Calculated properties

| crystal | symmetry | functional | incompressibility [GPa] | measured |
|---|---|---|---|---|
| Cs2Pd3Se4 | Fmmm, #69 | r²SCAN+rVV10 | 26 | - |
| La3Ni2Sn4 | C2/m, #12 | r²SCAN | 71 | - |
| V4CrRh | Cmmm, #65 | r²SCAN | 166 | - |
| KSH | P2_1/m, #11 | r²SCAN | 16 | - |
| Be4Si2O7(OH)2 | Cmc21 | r²SCAN | 75 | bulk modulus = 72 GPa (bertrandite, high-pressure X-ray diffraction) |
| Sc4Co3 | R-3m | r²SCAN | 78 | - |
| SrAg2ZrF8 | Pmmm, #47 | r²SCAN | 73 | - |
| C2H6NI2 | P-1 | r²SCAN+rVV10 | 14 | - |
| Y3Cu2In9 | Immm | r²SCAN | 67 | - |
| VFeSi | Pnma, #62 | r²SCAN | 172 | - |
| Mg4CuGa | I422, #97 | r²SCAN | 57 | - |
| Y6P2Se3S | C2/m, #12 | r²SCAN | 86 | - |
| CrRh2Cu | P4/mmm, #123 | r²SCAN | 202 | - |
| C8H34Co4N4O18P6 | P-1, #2 | r²SCAN+rVV10 | 20 | - |
| C9H7ClF3NO4S | P-1, #2 | r²SCAN+rVV10 | 12 | - |
| Y2NiB4O10 | P2_1/c, #14 | r²SCAN+U | 208 | - |
| TaZn2Ga4 | I4/mmm, #139 | r²SCAN | 107 | - |
| Ti4RhAu | P4/mmm, #123 | r²SCAN | 157 | - |
| Al2TeS4 | I4/m, #87 | r²SCAN | 23 | - |
| UAm6O12 | R-3 | r²SCAN | 148 | - |
| Ba6Se5S | C2/m, #12 | r²SCAN+rVV10 | 42 | - |
| ScTiAu4 | P4/mmm, #123 | r²SCAN | 148 | - |
| VRh6Ga | P4/mmm, #123 | r²SCAN | 255 | - |
| BaRuSbO6 | P312, #149 | r²SCAN | 98 | - |